Ag₃CuGa₈V₂Zr₂ in Fmm2
functional: HSE06
near-EF spin polarization: -5.00 %
maximum local spin moment: 2.446 μB

Au₃Mn(100) in I4/mmm, t_film = 8.0 Å
functional: BEEF-vdW
near-EF spin polarization: -31.14 %
maximum local spin moment: 4.156 μB

full-Heusler Co₂FeGe
functional: vdW-DF-cx
remark: doubtful
near-EF spin polarization: -67.23 %

AuCr₄GaS₈ in F4̄3m, zinc atom occupying a gold lattice site (ZnAu), substituted fraction x = 1/4
functional: PBEsol
remark: not the ground state; doubtful
near-EF spin polarization: -9.32 %

NiRh₇ in Fm3̄m, neutral nickel-site vacancy (VNi), cell size N_atoms = 32
functional: LDA
remark: doubtful: the smearing may have much effect on the result
near-EF spin polarization: -0.76 %
total spin magnetic moment of the cell: 1.857 μB
maximum local spin moment: 0.242 μB

Heusler Co₂MnSi, tantalum atom occupying a cobalt lattice site (TaCo), substituted fraction x = 1/16
functional: HISS
remark: doubtful: the average over energy may be far from the value at the Fermi level itself, and can even change the other way
near-EF spin polarization: 10.71 %

Au₂MnZn(110) in Fm3̄m, t_film = 8.9 Å
functional: WC
remark: doubtful
near-EF spin polarization: -16.30 %

CrNi₅Zn₄(110) in P4/mmm, t_film = 5.5 Å
functional: HSE06
near-EF spin polarization: 8.80 %
maximum local spin moment: 3.779 μB

MnNi4Ge in C2/m, (100) surface, 3.7 Å film
functional: r2SCAN
near-EF spin polarization: -26.02 %
maximum local spin moment: 3.593 μB

MnNi₂Zn(110) in Fm3̄m, t_film = 8.0 Å
functional: HISS
remark: doubtful
near-EF spin polarization: -3.08 %

half-Heusler ErPdSb, iridium atom occupying a palladium lattice site (IrPd), substituted fraction x = 1/8
functional: r2SCAN
near-EF spin polarization: -85.30 %
total spin magnetic moment of the cell: 23.95 μB
maximum local spin moment: 2.964 μB

6R-tantalum disulphide in R3m, chromium atom occupying a tantalum lattice site (CrTa) (site 1 of 2), substituted fraction x = 1/8
functional: r²SCAN+rVV10
near-EF spin polarization: -9.30 %
maximum local spin moment: 2.658 μB

CuFe₄Hf₅(110) in P4/mmm, t_film = 8.7 Å
functional: HSE06
remark: doubtful
near-EF spin polarization: -6.81 %

Au₁₂Cu₃Mn in P4/mmm, neutral gold-on-copper antisite defect (AuCu) (site 2 of 2), cell size N_atoms = 32
functional: PBEsol
near-EF spin polarization: -11.93 %
total spin magnetic moment of the cell: 9.038 μB
maximum local spin moment: 4.169 μB

dicobalt triselenide (Co₂Se₃), (0001)-cut slab, ca. 10 Å thick, outermost cobalt exchanged for iron
functional: rVV10
near-EF spin polarization: -14.00 %

L21 AlCo₂Nb, neutral aluminum-site vacancy (VAl), cell size N_atoms = 32
functional: r2SCAN
remark: doubtful: the average over energy may be far from the value at the Fermi level itself, and can even change the other way
near-EF spin polarization: 61.14 %

CoMn₂Sn(110) in F4̄3m, t_film = 6.3 Å
functional: r2SCAN
remark: doubtful
near-EF spin polarization: -10.88 %

Mo₂O₁₀RuV in P4, neutral oxygen-site vacancy (v_{O}) (next to 1 V), cell size N_atoms = 28
functional: HSE06
remark: doubtful
near-EF spin polarization: 79.27 %
total spin magnetic moment of the cell: 4 μB

Fe₄Ge₂Yb in P4₂/mnm
functional: PBEsol
near-EF spin polarization: -23.01 %
maximum local spin moment: 1.111 μB

MoO₈VW₂(010) in Cmmm, t_film = 3.4 Å
functional: PBEsol
remark: doubtful
near-EF spin polarization: 34.39 %

Ba2Ru7O18 in P-1, Sn substituting for Ru (site 4 of 4), 1 in 7
functional: r2SCAN
remark: doubtful: the cells may be in different spin or electronic states, so their differences needn't come from the stated change
near-EF spin polarization: -26.06 %
total spin magnetic moment of the cell: 4.006 μB

ErIr2Si2 in I4/mmm, (100) surface, 4.0 Å film
functional: PBEsol
near-EF spin polarization: -65.61 %
maximum local spin moment: 2.465 μB

MgO₄V₂ in I4₁/amd
functional: r2SCAN
remark: not the ground state
near-EF spin polarization: 99.54 %
maximum local spin moment: 1.647 μB
measured: ordered moment = 0.7 μB (for V, neutron diffraction)

MgFeBi2O6 in R3, Ca substituting for Mg, 1 in 4
functional: r2SCAN
remark: doubtful
near-EF spin polarization: 91.67 %
total spin magnetic moment of the cell: 16 μB
maximum local spin moment: 3.455 μB

C₂SiTi₂W in P3m1, manganese atom occupying a titanium lattice site (MnTi) (site 3 of 4), substituted fraction x = 1/16
functional: HSE06
near-EF spin polarization: 3.99 %
total spin magnetic moment of the cell: 4.018 μB
maximum local spin moment: 3.531 μB

EuHg(110) in Pm3̄m, t_film = 8.1 Å
functional: r2SCAN
near-EF spin polarization: 22.97 %
maximum local spin moment: 7.038 μB

AlPdPt₂Ti₃Zn₂ in Amm2, manganese atom occupying a titanium lattice site (MnTi) (site 1 of 2), x_Mn = 16.7%
functional: HISS
near-EF spin polarization: 20.74 %
total spin magnetic moment of the cell: 1.13 μB
maximum local spin moment: 4.477 μB

Ge₃Ru₄V in I4/mmm
functional: r2SCAN
remark: doubtful
near-EF spin polarization: 60.14 %

infinite-layer CuO₂Sr, iron atom occupying a copper lattice site (FeCu), substituted fraction x = 1/8
functional: r2SCAN
near-EF spin polarization: 34.63 %
total spin magnetic moment of the cell: 2.91 μB
maximum local spin moment: 2.924 μB

CoHoIn₅ in P4/mmm, nickel atom occupying a cobalt lattice site (NiCo), substituted fraction x = 1/4
functional: PBEsol
near-EF spin polarization: -60.52 %
total spin magnetic moment of the cell: 13.74 μB
maximum local spin moment: 3.527 μB

In₂NiPd₉ in P4/mmm
functional: TM
remark: doubtful
near-EF spin polarization: -19.78 %
maximum local spin moment: 0.651 μB

Co₃Fe₅(100) in I4/mmm, t_film = 4.0 Å
functional: WC
remark: doubtful
near-EF spin polarization: -56.06 %